Relaxed structures from a DFT study of interstitial B in As2Se3 (C2/m)

They can include metastable forms and reference structures, such as a clean host or a free molecule. Learned potentials proposed many of the starting structures, and made any amorphous part.

A periodic cell (20 As, 1 B and 30 Se atoms, charge -1), relaxed in r2SCAN+rVV10 with forces of up to 0.19 eV/Å left:
51
Lattice="-0.8078 0 9.4708 6.8407 -9.333 0.0162 6.8407 9.333 0.0162" pbc="T T T"
Se 5.008 -5.567 0.224
Se 11.807 -0.05 0.181
Se 4.962 5.575 0.218
Se 5.019 -1.84 0.297
Se 5.042 1.903 0.377
As 2.584 -1.851 1.35
As 9.192 -3.729 1.354
As 9.569 0.118 1.539
As 2.696 1.859 1.527
As 9.547 3.618 1.496
Se 7.08 -3.645 2.669
Se 7.177 0.109 2.841
Se 7.193 3.753 2.846
Se 7.221 7.627 2.795
Se 7.285 -7.715 2.924
Se 10.696 1.87 2.931
Se 3.39 -0.024 3.126
Se 3.503 -3.689 3.211
Se 3.476 3.715 3.177
Se 10.295 -1.854 3.256
B 1.38 -0.069 3.624
As 8.025 -1.902 4.086
As 8.149 5.643 4.199
As 8.031 1.898 4.407
As 8.294 -5.925 4.453
As 5.64 1.898 5.233
As 4.613 -5.546 5.3
As 4.93 -1.729 5.33
As 11.465 -0.012 5.355
As 4.725 5.518 5.402
As 1.091 -0.02 5.668
Se 2.51 1.85 6.087
Se 9.297 -3.845 6.224
Se 2.596 -1.853 6.222
Se 9.245 0.013 6.262
Se 9.226 3.798 6.256
Se 5.731 -3.672 6.582
Se 5.58 -7.381 6.681
Se 5.616 7.385 6.698
Se 5.969 -0.002 6.774
Se 5.88 3.772 6.785
As 10.048 1.835 8.165
As 3.217 -3.761 8.324
As 10.02 -1.934 8.259
As 3.214 3.784 8.284
As 3.378 0.038 8.418
Se 7.742 -5.584 9.243
Se 7.721 -1.901 9.214
Se 1.029 0.011 9.208
Se 7.782 5.63 9.204
Se 7.782 1.881 9.315

A periodic cell (20 As, 1 B and 30 Se atoms, atomic moments summing to 0.6 μB), relaxed in r2SCAN+rVV10 with forces of up to 0.12 eV/Å left:
51
Lattice="-0.8078 0 9.4708 6.8407 -9.333 0.0162 6.8407 9.333 0.0162" pbc="T T T"
Se 11.804 -0.003 0.224
Se 5.008 -5.629 0.293
Se 5.021 -1.859 0.326
Se 5.027 1.881 0.324
Se 4.972 5.594 0.259
As 9.414 -3.753 1.379
As 2.675 -1.817 1.375
As 9.475 0.025 1.418
As 2.688 1.857 1.382
As 9.473 3.669 1.433
Se 7.134 -3.802 2.761
Se 7.119 0.009 2.804
Se 7.143 3.764 2.783
Se 7.208 7.686 2.841
Se 7.227 -7.681 2.853
Se 3.393 0.014 3.098
Se 3.479 -3.693 3.222
Se 10.309 -1.887 3.231
Se 10.386 1.85 3.152
Se 3.489 3.691 3.168
B 1.417 0.001 3.622
As 8.085 -1.93 4.12
As 8.162 -5.745 4.21
As 8.033 1.876 4.225
As 8.101 5.689 4.157
As 4.651 -5.555 5.331
As 5.444 1.879 5.297
As 4.877 -1.783 5.355
As 11.549 0.011 5.428
As 4.734 5.565 5.42
As 1.132 0.05 5.662
Se 2.542 -1.878 6.242
Se 2.624 1.848 6.151
Se 9.32 -3.792 6.259
Se 9.303 0.011 6.278
Se 9.276 3.77 6.26
Se 5.742 -3.674 6.639
Se 5.588 -7.392 6.783
Se 5.94 -0.004 6.776
Se 5.867 3.75 6.785
Se 5.626 7.399 6.814
As 10.061 -1.876 8.228
As 10.058 1.857 8.157
As 3.249 3.773 8.231
As 3.402 0.051 8.292
As 3.284 -3.795 8.358
Se 7.796 -5.566 9.2
Se 1.055 -0.001 9.176
Se 7.821 5.561 9.237
Se 7.74 -1.883 9.28
Se 7.746 1.863 9.309

A periodic cell (20 As, 1 B and 30 Se atoms, charge -2, atomic moments summing to 0.6 μB), relaxed in r2SCAN+rVV10:
51
Lattice="-0.8078 0 9.4708 6.8407 -9.333 0.0162 6.8407 9.333 0.0162" pbc="T T T"
Se 4.966 -5.55 0.188
Se 5.013 -1.84 0.243
Se 11.817 -0.023 0.178
Se 4.952 5.57 0.225
Se 5.003 1.896 0.328
As 9.258 -3.667 1.44
As 2.589 -1.857 1.404
As 2.673 1.828 1.508
As 9.498 3.628 1.461
As 9.683 0.043 1.66
Se 7.057 -3.592 2.682
Se 7.162 0.088 2.839
Se 7.247 7.613 2.819
Se 7.269 -7.723 2.933
Se 7.198 3.762 2.864
Se 10.696 1.891 2.977
Se 10.485 -1.837 3.12
Se 3.539 -3.675 3.204
Se 3.368 -0.029 3.16
Se 3.465 3.708 3.195
B 1.358 -0.074 3.658
As 7.851 -1.881 4.177
As 8.248 5.69 4.315
As 7.976 1.923 4.357
As 8.275 -5.953 4.471
As 5.598 1.892 5.229
As 4.647 -5.548 5.322
As 5.416 -1.811 5.254
As 11.386 -0.022 5.294
As 4.651 5.52 5.353
As 1.038 -0.057 5.713
Se 2.483 1.842 6.102
Se 9.235 -3.819 6.217
Se 2.576 -1.831 6.187
Se 9.227 3.818 6.216
Se 9.204 -0.001 6.261
Se 5.573 -7.38 6.626
Se 5.604 7.387 6.595
Se 5.837 -3.737 6.663
Se 5.858 3.792 6.725
Se 5.999 0.015 6.795
As 10.007 -1.938 8.242
As 10.017 1.847 8.214
As 3.149 -3.723 8.251
As 3.32 -0.026 8.349
As 3.166 3.763 8.317
Se 7.759 -1.884 9.247
Se 0.999 0.006 9.233
Se 7.754 5.633 9.216
Se 7.739 -5.585 9.283
Se 7.779 1.909 9.295

A periodic cell (20 As, 1 B and 30 Se atoms, charge +2, atomic moments summing to 0.7 μB), relaxed in r2SCAN+rVV10 with forces of up to 0.10 eV/Å left:
51
Lattice="-0.8078 0 9.4708 6.8407 -9.333 0.0162 6.8407 9.333 0.0162" pbc="T T T"
Se 5.048 -5.617 0.31
Se 11.845 0.002 0.251
Se 5.054 5.622 0.317
Se 5.034 -1.864 0.379
Se 5.037 1.859 0.38
As 9.465 -3.711 1.381
As 2.665 -1.869 1.375
As 9.507 0.001 1.368
As 2.672 1.875 1.37
As 9.455 3.711 1.386
Se 7.126 -3.776 2.697
Se 7.112 -0.004 2.744
Se 7.124 3.774 2.704
Se 7.167 -7.67 2.829
Se 7.169 7.673 2.833
Se 3.322 0.002 3.141
Se 3.446 -3.693 3.188
Se 3.444 3.695 3.184
Se 10.299 -1.88 3.26
Se 10.302 1.87 3.26
B 1.352 0.003 3.576
As 8.07 -5.668 4.119
As 8.064 -1.886 4.108
As 8.07 1.883 4.111
As 8.075 5.669 4.126
As 4.746 -5.558 5.366
As 4.891 -1.818 5.377
As 11.517 0.003 5.368
As 4.898 1.815 5.378
As 4.755 5.561 5.375
As 1.169 0.001 5.668
Se 9.379 -3.795 6.308
Se 2.548 -1.899 6.253
Se 9.325 -0.003 6.332
Se 2.554 1.9 6.258
Se 9.372 3.792 6.298
Se 5.678 -7.435 6.739
Se 5.792 -3.665 6.706
Se 5.797 3.66 6.709
Se 5.679 7.439 6.743
Se 5.826 -0.003 6.786
As 10.136 -1.853 8.185
As 10.138 1.853 8.186
As 3.364 -3.844 8.319
As 3.37 3.851 8.317
As 3.413 -0.002 8.399
Se 7.866 -5.532 9.222
Se 7.816 -1.847 9.249
Se 1.044 -0.003 9.181
Se 7.856 5.53 9.231
Se 7.816 1.846 9.254

A periodic cell (40 As, 1 B and 60 Se atoms, atomic moments summing to 0.6 μB), relaxed in r2SCAN+rVV10:
101
Lattice="-13.6814 0 -0.0324 -6.0329 9.333 -9.487 -6.0329 -9.333 -9.487" pbc="T T T"
Se -13.853 -0.011 -18.701
As -16.168 0.051 -17.609
Se -18.633 -0.005 -16.243
Se -11.71 -1.651 -16.12
Se -11.691 1.656 -16.112
Se -22.326 0.007 -15.996
Se -15.341 1.849 -15.916
Se -15.37 -1.863 -15.835
B -10.613 -0.001 -15.387
As -10.773 -3.626 -14.859
As -17.582 -1.842 -14.853
As -17.822 1.852 -14.797
As -10.704 3.593 -14.803
As -20.856 -1.795 -13.698
As -20.371 1.856 -13.737
As -14.122 -3.747 -13.583
As -14.129 -0.008 -13.577
As -14.154 3.741 -13.622
As -10.845 0.037 -13.351
Se -16.383 -0.005 -12.765
Se -9.427 1.863 -12.794
Se -16.4 3.731 -12.757
Se -16.378 -3.749 -12.731
Se -9.47 -1.877 -12.716
Se -9.488 5.557 -12.669
Se -9.51 -5.557 -12.627
Se -19.937 -3.661 -12.37
Se -13.118 5.594 -12.269
Se -13.122 -5.613 -12.234
Se -19.815 -0.025 -12.248
Se -13.227 1.901 -12.157
Se -19.858 3.736 -12.244
Se -13.208 -1.903 -12.147
As -8.717 -7.484 -10.824
As -15.597 -5.59 -10.818
As -15.614 -1.892 -10.79
As -15.608 1.869 -10.813
As -15.613 5.582 -10.831
As -8.747 7.49 -10.808
As -8.742 3.788 -10.707
As -8.708 -3.803 -10.613
As -8.654 0.057 -10.605
Se -17.936 -5.55 -9.862
Se -17.931 5.545 -9.868
Se -11.038 -7.467 -9.781
Se -11.042 -3.719 -9.78
Se -17.978 -1.848 -9.751
Se -11.034 0.012 -9.761
Se -17.982 1.854 -9.76
Se -11.071 3.741 -9.777
Se -11.072 7.442 -9.826
Se -14.686 7.437 -9.255
Se -14.686 -7.446 -9.246
Se -14.703 -3.697 -9.227
Se -14.728 0.005 -9.245
Se -14.726 3.703 -9.242
Se -7.845 5.574 -9.202
Se -7.807 -5.595 -9.146
Se -7.853 -1.828 -9.074
Se -7.852 1.878 -9.076
As -17.009 -7.486 -8.238
As -17.092 -3.766 -8.18
As -17.107 -0.003 -8.196
As -17.106 3.753 -8.225
As -10.247 5.653 -8.187
As -16.989 7.528 -8.231
As -10.17 -5.701 -8.07
As -10.248 -1.877 -8.14
As -10.236 1.886 -8.093
Se -12.602 -5.61 -6.773
Se -12.642 -1.875 -6.76
Se -12.647 1.871 -6.77
Se -5.796 3.804 -6.751
Se -12.6 5.629 -6.784
Se -5.767 -3.792 -6.736
Se -5.812 0.007 -6.729
Se -16.192 -5.642 -6.41
Se -16.215 5.639 -6.37
Se -9.403 -3.732 -6.297
Se -16.272 -1.884 -6.31
Se -9.443 0.011 -6.293
Se -16.274 1.887 -6.304
Se -9.423 3.735 -6.297
As -4.828 -1.907 -5.385
As -11.671 -0.005 -5.37
As -4.821 1.918 -5.381
As -11.649 3.76 -5.38
As -11.624 -3.744 -5.349
As -14.916 -3.757 -4.154
As -14.953 0.007 -4.176
As -14.973 3.766 -4.189
As -8.068 -1.876 -4.139
As -8.075 1.866 -4.133
Se -10.32 -1.858 -3.231
Se -10.32 1.87 -3.205
Se -3.488 0.018 -3.141
Se -13.926 -1.87 -2.815
Se -7.08 -0.001 -2.764
Se -13.932 1.882 -2.824
As -9.54 0.008 -1.386
Se -11.869 -0.003 -0.399

A periodic cell (40 As, 1 B and 60 Se atoms, charge -1), relaxed in r2SCAN+rVV10:
101
Lattice="-13.6814 0 -0.0324 -6.0329 9.333 -9.487 -6.0329 -9.333 -9.487" pbc="T T T"
Se -13.835 -0.066 -18.736
As -16.089 0.095 -17.526
Se -11.722 -1.729 -16.158
Se -18.597 0.013 -16.167
Se -22.327 -0.044 -15.955
Se -11.669 1.571 -16.035
Se -15.115 1.852 -16.023
Se -15.361 -1.875 -15.783
B -10.631 -0.108 -15.385
As -10.798 -3.662 -14.856
As -17.576 -1.841 -14.806
As -17.8 1.845 -14.635
As -10.631 3.347 -14.596
As -20.192 1.874 -13.79
As -20.847 -1.766 -13.678
As -14.175 -3.778 -13.56
As -14.192 -0.037 -13.593
As -14.17 3.726 -13.633
As -10.925 -0.054 -13.358
Se -9.562 1.853 -12.886
Se -16.424 -3.776 -12.681
Se -9.471 -1.876 -12.691
Se -16.441 -0.025 -12.747
Se -16.413 3.745 -12.743
Se -9.514 5.516 -12.691
Se -9.534 -5.573 -12.598
Se -19.949 -3.659 -12.345
Se -13.118 5.582 -12.278
Se -13.153 -5.632 -12.203
Se -13.245 -1.938 -12.162
Se -19.82 -0.017 -12.227
Se -13.256 1.878 -12.188
Se -19.843 3.766 -12.239
As -8.719 -7.498 -10.824
As -15.644 -1.944 -10.754
As -15.631 1.848 -10.792
As -15.602 5.598 -10.812
As -8.769 7.471 -10.809
As -15.609 -5.562 -10.717
As -8.749 -3.817 -10.655
As -8.764 3.784 -10.742
As -8.691 0.008 -10.55
Se -17.923 5.554 -9.871
Se -17.976 -5.566 -9.796
Se -11.077 -3.717 -9.783
Se -18.002 -1.85 -9.751
Se -17.992 1.852 -9.772
Se -11.09 3.743 -9.77
Se -11.086 7.436 -9.825
Se -11.015 -7.48 -9.74
Se -11.068 0.006 -9.73
Se -14.687 -7.438 -9.191
Se -7.782 -5.56 -9.199
Se -14.717 -3.713 -9.204
Se -14.753 -0.015 -9.218
Se -14.74 3.681 -9.219
Se -7.866 5.55 -9.241
Se -14.669 7.43 -9.238
Se -7.858 -1.801 -9.118
Se -7.873 1.87 -9.052
As -17.003 -7.496 -8.158
As -10.308 -1.917 -8.152
As -17.126 -0.024 -8.186
As -17.102 3.753 -8.222
As -10.3 5.653 -8.226
As -16.968 7.507 -8.23
As -17.256 -3.776 -8.099
As -10.223 1.886 -8.057
As -10.087 -5.749 -8.02
Se -5.834 -3.641 -6.801
Se -12.623 -1.896 -6.761
Se -12.604 5.623 -6.792
Se -12.559 -5.631 -6.701
Se -5.847 0.079 -6.727
Se -12.672 1.857 -6.736
Se -5.827 3.816 -6.748
Se -16.223 -5.657 -6.386
Se -9.366 -3.729 -6.283
Se -16.314 -1.872 -6.285
Se -9.445 0.01 -6.272
Se -16.291 1.894 -6.284
Se -9.435 3.727 -6.276
Se -16.222 5.615 -6.35
As -4.913 -1.893 -5.407
As -4.857 1.927 -5.369
As -11.673 3.753 -5.371
As -11.589 -3.776 -5.32
As -11.667 -0.003 -5.34
As -14.923 -3.774 -4.158
As -15.003 -0.001 -4.203
As -14.986 3.765 -4.18
As -8.063 -1.869 -4.122
As -8.115 1.865 -4.116
Se -10.314 -1.859 -3.19
Se -10.358 1.84 -3.175
Se -3.523 0.02 -3.135
Se -13.937 1.873 -2.852
Se -13.948 -1.876 -2.84
Se -7.077 0.008 -2.758
As -9.564 0.032 -1.368
Se -11.868 -0.022 -0.383

A periodic cell (20 As, 1 B and 30 Se atoms, net moment 1 μB), relaxed in HSE06 with forces of up to 0.13 eV/Å left:
51
Lattice="-0.8078 0 9.4708 6.8407 -9.333 0.0162 6.8407 9.333 0.0162" pbc="T T T"
Se 11.92 0.043 0.111
Se 5.015 5.593 0.215
Se 5.029 -5.53 0.315
Se 4.975 -1.807 0.37
Se 4.906 1.855 0.589
As 9.157 -3.623 1.272
As 9.627 0.241 1.338
As 9.526 3.701 1.31
As 2.571 -1.855 1.408
As 2.686 1.843 1.612
Se 7.132 -3.455 2.623
Se 7.238 0.105 2.768
Se 7.164 3.787 2.786
Se 7.159 7.564 2.812
Se 7.087 -7.807 3.082
Se 10.429 1.885 3.103
Se 3.474 -3.665 3.209
Se 3.231 -0.034 3.17
Se 3.327 3.648 3.196
Se 10.365 -1.9 3.437
B 1.25 -0.143 3.697
As 8.031 -1.786 4.101
As 8.092 1.954 4.172
As 8.142 5.626 4.167
As 8.148 -6.103 4.478
As 11.403 -0.393 5.08
As 5.53 1.863 5.22
As 4.881 -1.693 5.339
As 4.809 -5.424 5.36
As 4.73 5.32 5.4
As 1.034 -0.114 5.755
Se 2.446 1.804 6.076
Se 9.406 3.828 6.202
Se 9.348 -3.908 6.34
Se 2.605 -1.872 6.286
Se 9.39 0.018 6.277
Se 5.692 7.223 6.506
Se 5.752 -3.536 6.654
Se 5.936 0.034 6.723
Se 5.669 -7.222 6.755
Se 5.844 3.633 6.81
As 10.329 1.864 7.889
As 10.169 -1.895 8.265
As 3.153 3.912 8.286
As 3.327 -3.752 8.379
As 3.312 0.064 8.528
Se 7.851 -1.813 9.12
Se 1.004 -0.063 9.206
Se 7.848 5.537 9.209
Se 7.711 -5.425 9.27
Se 7.811 1.877 9.329

A periodic cell (20 As, 1 B and 30 Se atoms, net moment 1 μB), relaxed in DD-RSH-CAM with forces of up to 0.12 eV/Å left:
51
Lattice="-0.8078 0 9.4708 6.8407 -9.333 0.0162 6.8407 9.333 0.0162" pbc="T T T"
Se 11.782 -0.008 0.201
Se 4.966 5.598 0.219
Se 4.988 -5.631 0.27
Se 5.006 -1.866 0.298
Se 5.007 1.884 0.307
As 9.418 -3.745 1.386
As 2.681 -1.813 1.388
As 9.478 0.03 1.428
As 2.695 1.85 1.41
As 9.474 3.667 1.44
Se 7.188 -3.796 2.771
Se 7.163 0.021 2.816
Se 7.179 3.763 2.799
Se 7.241 7.681 2.844
Se 7.251 -7.684 2.878
Se 3.401 0.01 3.096
Se 3.498 -3.69 3.223
Se 10.386 1.855 3.154
Se 3.522 3.683 3.16
Se 10.313 -1.882 3.251
B 1.423 -0.007 3.625
As 8.099 -1.924 4.139
As 8.217 -5.759 4.226
As 8.057 1.887 4.233
As 8.14 5.693 4.167
As 4.622 -5.549 5.326
As 4.849 -1.779 5.33
As 5.445 1.876 5.264
As 11.525 0.006 5.422
As 4.715 5.562 5.401
As 1.136 0.043 5.66
Se 2.629 1.845 6.135
Se 2.548 -1.87 6.247
Se 9.315 -3.811 6.251
Se 9.282 0.012 6.271
Se 9.257 3.782 6.253
Se 5.704 -3.67 6.614
Se 5.912 -0.007 6.743
Se 5.56 -7.396 6.764
Se 5.839 3.748 6.752
Se 5.592 7.406 6.791
As 10.046 -1.875 8.228
As 10.057 1.855 8.159
As 3.235 3.774 8.24
As 3.384 0.047 8.306
As 3.255 -3.798 8.359
Se 7.808 -5.554 9.239
Se 1.064 -0.003 9.2
Se 7.746 -1.878 9.309
Se 7.754 1.862 9.342
Se 7.818 5.552 9.268

A periodic cell (20 As, 1 B and 30 Se atoms, charge -1), relaxed in DD-RSH-CAM:
51
Lattice="-0.8078 0 9.4708 6.8407 -9.333 0.0162 6.8407 9.333 0.0162" pbc="T T T"
Se 5.006 -5.577 0.22
Se 11.803 -0.052 0.166
Se 4.967 5.591 0.187
Se 5.006 -1.836 0.278
Se 5.002 1.912 0.388
As 9.194 -3.702 1.343
As 2.591 -1.864 1.347
As 9.583 0.129 1.533
As 9.582 3.615 1.487
As 2.706 1.862 1.558
Se 7.098 -3.61 2.647
Se 7.199 0.13 2.846
Se 7.244 7.611 2.795
Se 10.689 1.865 2.931
Se 7.217 3.748 2.85
Se 7.286 -7.746 2.964
Se 3.381 -0.024 3.137
Se 3.511 -3.692 3.214
Se 3.439 3.707 3.179
Se 10.281 -1.836 3.283
B 1.402 -0.097 3.64
As 8.021 -1.878 4.085
As 8.161 5.629 4.186
As 8.028 1.911 4.408
As 8.279 -5.978 4.469
As 5.631 1.907 5.224
As 4.614 -5.534 5.318
As 4.896 -1.725 5.336
As 11.442 -0.014 5.336
As 4.698 5.51 5.385
As 1.096 -0.037 5.681
Se 2.519 1.833 6.079
Se 9.296 -3.849 6.234
Se 2.592 -1.864 6.246
Se 9.239 0.017 6.268
Se 9.237 3.806 6.262
Se 5.716 -3.661 6.587
Se 5.616 7.387 6.641
Se 5.584 -7.391 6.662
Se 5.936 0.01 6.755
Se 5.854 3.779 6.77
As 10.022 -1.934 8.236
As 10.072 1.821 8.16
As 3.231 -3.762 8.325
As 3.201 3.796 8.296
As 3.34 0.043 8.425
Se 7.746 -1.899 9.201
Se 1.03 -0.009 9.223
Se 7.811 5.626 9.221
Se 7.756 -5.561 9.267
Se 7.823 1.884 9.326

A periodic cell (20 As and 30 Se atoms), relaxed in HSE06:
50
Lattice="-0.8078 0 9.4708 6.8407 -9.333 0.0162 6.8407 9.333 0.0162" pbc="T T T"
Se 5.045 -5.53 0.238
Se 11.959 0.056 0.231
Se 5.085 5.591 0.208
Se 4.944 -1.829 0.295
Se 4.908 1.83 0.472
As 9.565 3.727 1.183
As 9.244 -3.654 1.285
As 2.613 -1.94 1.319
As 9.64 0.193 1.251
As 2.691 1.82 1.52
Se 7.195 -3.505 2.657
Se 7.197 0.08 2.723
Se 7.134 3.731 2.713
Se 7.088 7.382 2.733
Se 7.09 -7.547 3.028
Se 3.463 -3.708 3.125
Se 3.418 -0.051 3.131
Se 10.365 1.912 3.14
Se 3.464 3.672 3.173
Se 10.378 -1.863 3.422
As 8.137 1.925 4.049
As 8.051 -1.764 4.091
As 8.118 5.555 4.084
As 1.232 -0.149 4.157
As 8.304 -5.937 4.45
As 11.436 -0.303 5.096
As 4.814 1.861 5.334
As 4.85 -1.826 5.442
As 4.82 5.468 5.406
As 4.993 -5.514 5.453
Se 2.485 1.83 6.098
Se 2.605 -1.868 6.23
Se 9.568 3.775 6.219
Se 9.438 0.017 6.303
Se 9.447 -3.778 6.361
Se 5.787 7.383 6.537
Se 5.746 0.087 6.74
Se 5.804 -7.35 6.798
Se 5.833 -3.618 6.823
Se 5.742 3.613 6.767
As 10.425 1.859 7.989
As 3.346 -3.747 8.111
As 10.256 -1.891 8.231
As 3.265 3.896 8.269
As 3.256 -0.006 8.384
Se 7.926 -1.799 9.119
Se 7.872 5.548 9.108
Se 0.968 -0.023 9.22
Se 7.893 1.849 9.2
Se 7.775 -5.445 9.283

A periodic cell (20 As, 1 B and 30 Se atoms, charge -1), relaxed in HSE06:
51
Lattice="-0.8078 0 9.4708 6.8407 -9.333 0.0162 6.8407 9.333 0.0162" pbc="T T T"
Se 11.833 -0.065 0.167
Se 4.981 5.585 0.175
Se 5.022 -5.54 0.256
Se 5.002 -1.805 0.293
Se 4.957 1.914 0.491
As 9.109 -3.647 1.28
As 2.559 -1.902 1.303
As 9.655 0.159 1.511
As 9.646 3.603 1.451
As 2.748 1.86 1.642
Se 7.058 -3.496 2.581
Se 7.2 0.17 2.819
Se 7.185 3.769 2.848
Se 7.243 7.564 2.795
Se 10.679 1.879 2.923
Se 7.214 -7.823 3.032
Se 3.366 -0.03 3.141
Se 3.514 -3.714 3.208
Se 3.326 3.713 3.203
Se 10.286 -1.792 3.322
B 1.387 -0.146 3.647
As 8.015 -1.812 4.044
As 8.178 5.605 4.181
As 7.939 1.948 4.364
As 8.177 -6.098 4.494
As 5.587 1.915 5.193
As 4.936 -1.708 5.336
As 11.477 -0.044 5.348
As 4.652 -5.524 5.363
As 4.699 5.48 5.399
As 1.114 -0.104 5.691
Se 2.481 1.821 6.087
Se 2.654 -1.872 6.243
Se 9.31 -3.862 6.271
Se 9.293 0.038 6.304
Se 9.287 3.805 6.308
Se 5.748 -3.641 6.596
Se 5.665 7.357 6.607
Se 5.613 -7.399 6.678
Se 5.94 0.044 6.726
Se 5.841 3.753 6.757
As 10.093 1.776 8.105
As 10.056 -1.954 8.224
As 3.265 -3.765 8.326
As 3.16 3.849 8.302
As 3.312 0.058 8.486
Se 7.771 -1.868 9.126
Se 1.015 -0.045 9.221
Se 7.829 5.626 9.186
Se 7.727 -5.505 9.261
Se 7.867 1.871 9.29

A periodic cell (20 As, 1 B and 30 Se atoms, charge -1), relaxed in r2SCAN+rVV10 with forces of up to 0.14 eV/Å left:
51
Lattice="-0.8078 0 9.4708 6.8407 -9.333 0.0162 6.8407 9.333 0.0162" pbc="T T T"
Se 11.868 -0.05 0.176
Se 4.969 5.573 0.231
Se 5.059 -5.545 0.275
Se 5.019 -1.794 0.3
Se 5 1.928 0.486
As 9.113 -3.684 1.287
As 2.562 -1.897 1.302
As 9.646 0.155 1.486
As 9.638 3.641 1.453
As 2.736 1.869 1.607
Se 7.024 -3.551 2.606
Se 7.162 0.144 2.778
Se 7.154 3.776 2.818
Se 7.199 7.574 2.796
Se 10.67 1.884 2.939
Se 7.207 -7.793 2.998
Se 3.525 -3.698 3.224
Se 3.349 -0.034 3.164
Se 3.347 3.737 3.199
Se 10.29 -1.834 3.315
B 1.363 -0.132 3.659
As 7.994 -1.837 4.037
As 8.16 5.61 4.174
As 7.934 1.93 4.325
As 8.17 -6.047 4.485
As 5.557 1.912 5.217
As 4.676 -5.538 5.348
As 11.463 -0.061 5.303
As 4.967 -1.71 5.368
As 4.708 5.465 5.396
As 1.094 -0.095 5.711
Se 2.46 1.845 6.101
Se 9.296 -3.843 6.275
Se 2.641 -1.877 6.264
Se 9.293 0.019 6.297
Se 9.293 3.799 6.288
Se 5.779 -3.655 6.624
Se 5.659 7.343 6.619
Se 5.632 -7.408 6.686
Se 5.952 0.06 6.774
Se 5.852 3.743 6.791
As 10.122 1.797 8.08
As 10.07 -1.948 8.241
As 3.309 -3.766 8.316
As 3.179 3.834 8.29
As 3.337 0.074 8.461
Se 7.754 -1.859 9.136
Se 7.712 -5.544 9.236
Se 1.012 -0.012 9.211
Se 7.837 5.62 9.166
Se 7.859 1.881 9.286

A periodic cell (20 As, 1 B and 30 Se atoms, net moment 1 μB), relaxed in DD-RSH-CAM:
51
Lattice="-0.8078 0 9.4708 6.8407 -9.333 0.0162 6.8407 9.333 0.0162" pbc="T T T"
Se 11.921 0.04 0.108
Se 5.016 5.585 0.213
Se 5.028 -5.535 0.316
Se 4.979 -1.808 0.363
Se 4.907 1.869 0.579
As 9.157 -3.644 1.272
As 9.621 0.226 1.337
As 9.518 3.703 1.319
As 2.574 -1.85 1.408
As 2.663 1.849 1.594
Se 7.116 -3.474 2.64
Se 7.242 0.101 2.773
Se 7.174 3.79 2.799
Se 7.161 7.57 2.821
Se 7.092 -7.791 3.068
Se 10.449 1.885 3.094
Se 3.49 -3.667 3.21
Se 3.23 -0.026 3.178
Se 3.324 3.659 3.191
Se 10.372 -1.923 3.418
B 1.248 -0.13 3.703
As 8.034 -1.792 4.107
As 8.101 1.951 4.191
As 8.158 5.632 4.191
As 8.145 -6.075 4.475
As 11.399 -0.372 5.075
As 5.547 1.863 5.223
As 4.898 -1.703 5.338
As 4.8 -5.44 5.352
As 4.717 5.323 5.389
As 1.018 -0.1 5.762
Se 2.456 1.817 6.079
Se 9.393 3.825 6.204
Se 9.334 -3.898 6.342
Se 2.602 -1.872 6.277
Se 9.382 0.014 6.273
Se 5.686 7.229 6.509
Se 5.749 -3.553 6.66
Se 5.95 0.035 6.734
Se 5.669 -7.223 6.767
Se 5.845 3.635 6.817
As 10.338 1.861 7.917
As 10.165 -1.905 8.243
As 3.166 3.883 8.286
As 3.323 -3.755 8.366
As 3.318 0.071 8.508
Se 7.842 -1.81 9.113
Se 1.003 -0.05 9.205
Se 7.834 5.543 9.209
Se 7.702 -5.443 9.27
Se 7.811 1.874 9.319

A periodic cell (20 As, 1 B and 30 Se atoms, charge -1), relaxed in DD-RSH-CAM with forces of up to 0.12 eV/Å left:
51
Lattice="-0.8078 0 9.4708 6.8407 -9.333 0.0162 6.8407 9.333 0.0162" pbc="T T T"
Se 11.843 -0.055 0.157
Se 4.973 5.579 0.189
Se 5.043 -5.546 0.261
Se 5.016 -1.808 0.297
Se 4.963 1.919 0.489
As 9.144 -3.663 1.293
As 2.58 -1.897 1.316
As 9.647 0.163 1.485
As 9.649 3.632 1.452
As 2.73 1.857 1.625
Se 7.06 -3.519 2.596
Se 7.187 0.168 2.798
Se 7.178 3.775 2.838
Se 7.241 7.567 2.805
Se 10.677 1.88 2.928
Se 7.213 -7.818 3.026
Se 3.53 -3.705 3.228
Se 3.362 -0.028 3.159
Se 3.326 3.718 3.199
Se 10.282 -1.817 3.336
B 1.385 -0.142 3.665
As 7.996 -1.814 4.046
As 8.177 5.606 4.187
As 7.942 1.944 4.348
As 8.166 -6.068 4.487
As 5.566 1.915 5.191
As 4.655 -5.53 5.35
As 4.94 -1.71 5.344
As 11.458 -0.058 5.299
As 4.68 5.466 5.378
As 1.089 -0.098 5.71
Se 2.471 1.83 6.103
Se 9.286 -3.852 6.283
Se 2.645 -1.878 6.265
Se 9.289 0.026 6.303
Se 9.285 3.806 6.306
Se 5.746 -3.65 6.608
Se 5.636 7.346 6.594
Se 5.622 -7.408 6.663
Se 5.946 0.053 6.734
Se 5.831 3.75 6.76
As 10.125 1.791 8.074
As 10.06 -1.948 8.228
As 3.294 -3.76 8.324
As 3.161 3.838 8.285
As 3.331 0.062 8.47
Se 7.765 -1.865 9.142
Se 1.025 -0.037 9.226
Se 7.843 5.624 9.193
Se 7.724 -5.521 9.267
Se 7.884 1.878 9.293
